compound  space group  case  functional  remark  result  experiment
C3Nb5Ta  R3, no. 146  -  PET-MAD-S 1.6 (machine-learned potential)  -  bulk modulus B0 210 GPa  -
Al2SiTe  I-42d, no. 122  +1.5% [001]/[100] shear strain  HSE  -  avg. NN distance rNN 2.505 Å; minimum distance from Te to its nearest neighbors 2.733 Å; distance from tellurium to the furthest atom in its first coordination sphere 2.748 Å  -
CuMn2InS4  I-42m  -  TASK  -  calculated lowest direct band-gap energy E_dir 2.101 eV  -
GeO8Ti2Zr  I-4, no. 82  with the lattice vectors of Hf2ZrGeO8  r²SCAN  -  lowest optical-branch frequency at the BZ center (negative for an imaginary mode) 82.24 cm^-1  -
Ge2MgSiY  P3m1, no. 156  with the lattice vectors of MgYGaGe2  WC  -  DOS near EF (about ±0.2 eV) 0.466 states/eV per atom  -
TiInSi  Cmcm  -  HSE  -  calculated electronic band gap 0.00 eV  -
2H-WSe2  P63/mmc  at 4.5 GPa  PBEsol on HSE06 bands with spin–orbit coupling  -  electron mobility perpendicular to the c axis at 300 K 300.7 cm²/Vs; p-type carrier mobility at 300 K (orientational average) 686.3 cm²/Vs; mobility of holes parallel to the basal plane at T = 300 K 841.2 cm²/Vs; 300 K hole mobility along the crystallographic c axis 376.3 cm²/Vs  WSe2 (P63/mmc): hole mobility 80 cm²/(V s) (1e+16 carriers per cm³, 295 K, Hall mobility, Hall coefficient and conductivity), hole mobility 178 cm²/(V s) (4.3e+16 carriers per cm³, in the basal plane, 295 K, Hall mobility, van der Pauw Hall effect); WSe2 (layered dichalcogenide, P63/mmc) at ambient pressure: electron mobility 100 cm²/(V s) (in the basal plane, approximate)
BrClI2Rb2  Cm, no. 8  1:1 superlattice  r²SCAN  -  ΔEf -1.51 eV atom⁻¹  -
PRbSn  R3m, no. 160  -  PBEsol+D3  -  calculated electronic band gap 0.79 eV  -
PdCd  Pmma  -  vdW-DF-C09  doubtful  calculated electronic band gap 0.00 eV  -
Al4Ir6TaV  I4/mmm, no. 139  -  SOGGA  -  bulk modulus B0 273 GPa  -
PtS4Zr  Cm, no. 8  -  r2SCAN+D3(BJ)  -  mass density 5.727 g/cm^3; avg. NN distance rNN 2.466 Å; cell parameter a 12.05 Å; unit-cell parameter b 3.554 Å; c-axis lattice parameter 5.687 Å; conventional-cell β 99.18 deg  -